First-principles data

InS (space group I4/mcm) by r2SCAN → calculated band gap 0.4 eV [observed: InS (Pnnm): band gap = 1.9 eV (single crystal, 300 K, optical measurements)]